We ran PET-OMAD-S (machine-learned potential) on the (110) surface of MoCu2Al in P4/mmm (3.9 Å film) and found that its surface energy is 1.66 J/m2.
When a 2D slab of InTe is calculated with HSE03, the theoretical band gap is 1.62 eV.
When the neutral point defect Vac_{Sn} (site 2 of 2) in AuCu2Sn in Amm2, orthorhombic (32-atom cell) is calculated with DFT-PBE, the density of states within about 0.4 eV of the Fermi level is 0.341 states/eV per atom.
When the (10-10) surface of 2H-SiC in P63mc (8.0 Å film, hydrogen-capped) is calculated with DFT-PBEsol, the ionization energy is 4.98 eV.
When a (001)-oriented surface of cubic ScN (6.8 Å film) is calculated with LAK, the electron affinity is 3.01 eV.
We ran r²SCAN+D3(BJ) on a (110)-oriented surface of beta′-CuZn (10.5 Å film) and found that its work function is 4.72 eV.
We ran DFT-PBE on the point defect Ta_{Ti} in TiNb3Mo2C3 in P3m1, trigonal (1 in 4) and found that its substitution energy is 0.00 eV.
We ran DFT-PBEsol on Ti2CoCuSb2 in R3m, rhombohedral and found that its theoretical band gap is 0.00 eV.
We ran DFT (r2SCAN) on the point defect Cd_{Cu} in NaCu2 in Fd-3m, cubic (1 in 16) and found that its lattice constant a is 7.229 Å, its mean distance from the doped site to its 6 nearest neighbours is 2.653 Å and its change in volume per atom is 3.281 %.
When HfTaSe4 in C2/m, monoclinic is calculated with PBE+D3(BJ), the lattice constant a is 13.65 Å, the lattice constant b is 3.561 Å, the lattice constant c is 6.193 Å, the density is 8.344 g/cm³, the mean distance to the nearest neighbour is 2.613 Å and the β of the conventional cell is 116.8 °.
We ran DFT-PBEsol on the (10-10) surface of AuCuSn2 in P-3m1 (11.2 Å film) and found that its density of states within about 0.2 eV of the Fermi level is 0.474 states/eV per atom.
When the neutral point defect Vac_{Al} (site 1 of 3) in GaAlAs2 in Cm, monoclinic (36-atom cell) is calculated with DFT-PBEsol (remark: doubtful), the net spin moment of the cell is 0.156 μB and the largest spin moment on one atom is 0.020 μB.
When a (11-20)-oriented surface of HgZnSeTe in R3m, rhombohedral (6.4 Å film) is calculated with DFT (LDA), the mean distance to the nearest neighbour is 2.503 Å, the distance between the film's outermost nuclei is 4.981 Å and the shortest distance between two atoms is 2.390 Å.
We ran r²SCAN+rVV10 on a neutral Li interstitial in β-Si3N4 in P63/m (42-atom cell, N-rich) and found that its formation energy is 2.52 eV.
We ran DFT-PBE on AlCo3 in Pm-3m and found that its net magnetic moment is 0.96 μB/atom.
When SnGe4C in P3m1, trigonal is calculated with DFT-PBE, the density of states within about 0.2 eV of the Fermi level is 0.173 states/eV per atom, the shear modulus (Hill average) is 33.37 GPa, the Young's modulus (Hill average) is 84.98 GPa, the elastic constant C11 is 96.89 GPa, the elastic constant C12 is 43.04 GPa and the elastic constant C13 is 35.52 GPa.
We ran PBE+D3(BJ) on H4AsF in Cmc21, orthorhombic and found that its volume is 25.5 Å³/atom.
We ran hybrid DFT (HSE06) on a (010)-oriented surface of Ge5STe4 in Cm, monoclinic (8.1 Å film) and found that its electron affinity is 3.86 eV.
When TaNbC2 in P4/mmm, tetragonal is calculated with DFT (r2SCAN), the density of states within about 0.4 eV of the Fermi level is 0.328 states/eV per atom.
When LaIn3 in Pm-3m, cubic is calculated with PBE+D3(BJ) (remark: doubtful), the mean Fermi velocity is 4.822 10⁵ m/s.
When a (110)-oriented surface of WGeSi in I4mm, tetragonal (6.9 Å film) is calculated with DFT-PBE (remark: doubtful: it includes the strain energy of another functional's geometry), the surface energy is 1.97 J/m2.
We ran DFT (r2SCAN) on NiAl in C2/m, monoclinic and found that its volume is 12.2 Å³/atom. Experiment gives NiAl (Pm-3m) a volume of 11.96 Å³/atom (diffraction).
When the point defect Ti_{In} in InSb in Cmc21, orthorhombic (under +3.6% of biaxial strain in the (11-20) plane, 12.5% Ti) is calculated with hybrid DFT (HSE06) (remark: doubtful: the step to a band edge, which was taken from another method's bands, may not hold here), the theoretical gap between filled and empty levels is 0.000 eV.
We ran DFT-PBE on Sc2B2S5O in C2, monoclinic and found that its bulk modulus is 72 GPa.
We ran DFT-PBE on YSc4AlN6 in C2/m, monoclinic (remark: doubtful: the gap is so narrow that the bands may be inverted) and found that its hole mass (harmonic mean over directions) is 0.386 m_e.
When a (110)-oriented surface of BaWO4 in I41/amd, tetragonal (11.3 Å film) is calculated with DFT (r2SCAN), the electron affinity is 2.68 eV.
We ran DFT-PBE on NbWMo in Fmm2 and found that its volume is 16.6 Å³/atom.
When the (001) surface of ScAlO3 in C2/m (6.4 Å film) is calculated with RPBE, the theoretical band gap is 3.89 eV.
We ran SevenNet-0 (machine-learned potential) on the neutral point defect Pb_{S} (4-fold site) in PbZnS2 in P63mc, hexagonal (32-atom cell, from the pure elements) (remark: doubtful: it includes the strain energy of another functional's geometry) and found that its formation energy is 2.37 eV.
When a (110)-oriented surface of galena (PbS) in Fm-3m, cubic (12.5 Å film) is calculated with hybrid DFT (HSE06), the ionization energy is 4.87 eV. In the lab, PbS (Fm-3m) shows an ionisation energy of 5 eV (photoemission threshold).
When the point defect Pb_{In} in Cu2InGaO4 in P-3m1, trigonal (1 in 4) is calculated with hybrid DFT (HSE06) (remark: doubtful), the net spin moment of the cell is 0.500 μB and the largest spin moment on one atom is 0.128 μB.
When a (10-10)-oriented surface of NiZnSn2 in P-3m1, trigonal (14.4 Å film) is calculated with DFT (r2SCAN) (remark: doubtful: it includes the strain energy of another functional's geometry), the surface energy is 0.90 J/m2.